Calculated properties

Sb2TeSe2 (R-3m)
functional: G0W0 with spin-orbit coupling
theoretical energy band gap: 0.45 eV

rhombohedral Mg$_{2}$TeSe (R3m)
functional: HSE06
theoretical energy band gap: 2.61 eV

monoclinic Ca$_{5}$Si$_{2}$N$_{6}$ (C2/m)
functional: HSE06
theoretical energy band gap: 3.72 eV

monoclinic Fe$_{2}$BiO (P2$_{1}$/m)
functional: HSE06
theoretical energy band gap: 0.00 eV

monoclinic Ca$_{2}$GaGeN (P2$_{1}$/m)
functional: HSE06
theoretical energy band gap: 0.41 eV

orthorhombic LiMo$_{2}$O$_{4}$ (Imm2)
functional: HSE06
theoretical energy band gap: 1.39 eV

Si2TeSe (R-3m)
functional: r²SCAN
theoretical energy band gap: 0.00 eV

AgZn2GaS4 (I-42m)
functional: r²SCAN+rVV10
theoretical energy band gap: 2.04 eV

anti-Ruddlesden–Popper Ca$_{4}$As$_{2}$O
functional: r²SCANh
theoretical energy band gap: 2.08 eV

rhombohedral Mn$_{3}$WO$_{6}$ (R-3)
functional: r²SCAN+U
theoretical energy band gap: 1.85 eV

CdZn2Te3 (Cc)
functional: G0W0 with spin-orbit coupling
theoretical energy band gap: 1.96 eV

CsCl-type VMn
functional: r²SCAN
theoretical energy band gap: 0.00 eV

tetragonal LiYF$_{4}$ (I4$_{1}$/a)
functional: HSE06
theoretical energy band gap: 10.33 eV
observed: band gap = 10.48 eV

tetragonal Be$_{4}$Te$_{3}$Se (I-42m)
functional: HSE06
theoretical energy band gap: 2.76 eV

P (C2/m)
functional: DD-RSH-CAM
theoretical energy band gap: 4.12 eV
observed: P (black phosphorus (orthorhombic), Cmce): band gap = 0.33 eV (4.4 K, scanning tunneling spectroscopy)

rhombohedral Pb$_{2}$SeS (R-3m)
functional: HSE06
theoretical energy band gap: 0.76 eV
observed: PbS0.5Se0.5 (alloy, Fm-3m): band gap = 0.33 eV (300 K)